- K2CoPdF6 (potassium cobalt palladium fluoride) [P4/mmm]: WC largest local spin magnetic moment μ_spin 2.615 Bohr magnetons
- layered hexagonal AlN [P63/mmc], +0.75% (10-10) biaxial strain: GW (G₀W₀@PBE) calculated band gap Eg 4.6 eV [lab value: unstrained AlN (wurtzite, P63mc): band gap 6.2 eV (300 K, direct)]
- GaAlN2 (gallium aluminum nitride) [P3m1], +1.2% (0001) biaxial strain: PBE energy relative to the unstrained structure 4.144 meV per atom, direction-averaged in-plane stress σip (positive for tension) 5.155 GPa
- Ni2In-type FeNiGe: PBEsol (remark: not the ground state) magnetization M 0.7 μ_B/atom
- HfCoIr2Si4 (hafnium cobalt iridium silicide) [Pm], +1.5% (001) biaxial strain: PBEsol electronic DOS in a window of about ±0.2 eV centered on the Fermi energy 0.357 states/eV per atom, energy relative to the unstrained structure 6.218 meV per atom, direction-averaged in-plane stress σip (positive for tension) 4.422 GPa
- ZnSnAl4O8 (zinc tin aluminum oxide) [C2/m], +1.5% (001) biaxial strain: PBEsol energy relative to the unstrained structure 3.872 meV per atom, direction-averaged in-plane stress σip (positive for tension) 4.105 GPa
- Y3TiO6 (yttrium titanium oxide) [P-62m], -1% (0001) biaxial strain: MACE-MPA-0 (machine-learned potential) energy relative to the unstrained structure 1.536 meV per atom, direction-averaged in-plane stress σip (positive for tension) -1.417 GPa
- Sn7Si5 [P3m1]: PBEsol electronic DOS in a window of about ±0.4 eV centered on the Fermi energy 0.132 states/eV per atom
- Ni-Au-Sn compound NiAuSn8 [C222], +1% (001) biaxial strain: MACE-MPA-0 (machine-learned potential) mean atomic volume 25 Å3/atom
- W2GeSi3 [C2/m], ε_[100] = +1.5%, uniaxial: RPBE electronic DOS in a window of about ±0.4 eV centered on the Fermi energy 0.172 states/eV per atom
- SnO2 (tin oxide) [P42/nmc]: HSEsol calculated minimum direct energy gap 2.487 eV [lab value: SnO2 (P42/mnm): band gap 3.6 eV (bulk)]
- W2NiPt [Pmm2]: SCAN electronic DOS in a window of about ±0.2 eV centered on the Fermi energy 0.649 states/eV per atom, average band velocity magnitude at EF 3.934 10⁵ m/s
- LiZnP [F-43m]: PBE total (electronic + ionic) dielectric constant 16 [lab value: static permittivity 9.6 (zincblende)]
- As3Sb [Pm], at 0.5 GPa: PBEsol longest center-to-vertex distance in the As coordination polyhedron 3.239 Å, (V − V0)/V0 -1.063 %
- HgHF [F-43m]: PET-MAD-S 1.6 (machine-learned potential) (remark: without LO-TO splitting) highest optical phonon frequency at Γ 234 cm-1
- costibite (CoSbS), -1% (100) biaxial strain: optB88-vdW mean atomic volume 17 Å3/atom [lab value: unstrained CoSbS (Pmn21): volume 17.15 Å³/atom (diffraction)]
- Ag2TaNbO6 [C2]: PBE volumetric mass density 5.818 g/cc, nearest-neighbor distance averaged over all atoms 2.003 Å, a-axis length 5.539 Å, unit cell dimension b 9.393 Å, unit cell dimension c 6.718 Å, interaxial angle β in the conventional cell 107.0 deg
- NaGaSi2O6 clinopyroxene: PBE shortest bond length from Na to its first coordination sphere 2.405 Å, longest center-to-vertex distance in the Na coordination polyhedron 2.454 Å
- TiNbGe4 (titanium niobium germanide) [F222], -4.5% (001) biaxial strain: PBE calculated band gap Eg 0.0 eV
- W3MoS8 [Imm2], +3% shear strain between [001] and [010]: PBE+D3(BJ) nearest-neighbor distance averaged over all atoms 2.403 Å, shortest bond length from S to its first coordination sphere 2.397 Å, longest center-to-vertex distance in the S coordination polyhedron 2.409 Å
- SnMoSe4 (tin molybdenum selenide) [P-6m2], with the lattice vectors of SnMoS4: RPBE calculated band gap Eg 0.0 eV
- ZrVN2 (zirconium vanadium nitride) [P4/mmm]: PBEsol (remark: doubtful) spin polarization around the Fermi energy 25.58 %, largest local spin magnetic moment μ_spin 0.520 Bohr magnetons
- Sc4N3F3 [C2], ε_[100] = -2%, uniaxial: PBE hole effective mass (harmonic mean over directions) 3.045 mₑ
- Ti2CO [R-3m], with the lattice vectors of Hf2CO: PBEsol electronic DOS in a window of about ±0.2 eV centered on the Fermi energy 0.519 states/eV per atom, average band velocity magnitude at EF 3.129 10⁵ m/s